We ran DFT-PBEsol on the Ru-Pt-Ag compound Ru2PtAg (P3m1, #156) (ε_biax = +1.5% in the (0001) plane) and found that its atomic volume is 14.8 Å^3/atom.
When Al2PAs (P3m1) is calculated with PET-OMat-S+D3(BJ) (machine-learned potential), the atomic volume is 21.5 Å^3/atom.
When Al2Ga2PAs3 (Cm, #8) is calculated with PBE+D3(BJ), the atomic volume is 22.6 Å^3/atom.
We ran PET-MAD-S 1.6 (machine-learned potential) on YN (P-6m2) and found that its atomic volume is 14.7 Å^3/atom. As measured, YN (Fm-3m) has a volume of 14.65 Å³/atom (diffraction).